First-principles data

LuBiO (P4/nmm) by HSE06 => calculated band gap 0.0 eV
Mg2AlO2(BO3) (P2/m) by r2SCAN => calculated band gap 4.0 eV
NaLiMg3Te4 (P-43m) by HSEsol => calculated band gap 3.1 eV
Ba2PbO4 (barium orthoplumbate) (P4_2/ncm) by HSE06 => calculated band gap 2.5 eV [experiment: Ba2PbO4 (tetragonal, I4/mmm): band gap = 1.7 eV (powder)]
Sr2Sn (Pnma) by HSE06 => calculated band gap 0.6 eV
Ba4As2O (I4mm) by HSE06 => calculated band gap 1.2 eV
As2TeSe2 (Cmc2_1) by HSE06 => calculated band gap 1.7 eV [experiment: As2TeSe2 (amorphous): optical gap = 1.01 eV (optical absorption edge)]
Ti3Co5B2 (P4/mbm) by r2SCAN => calculated band gap 0.0 eV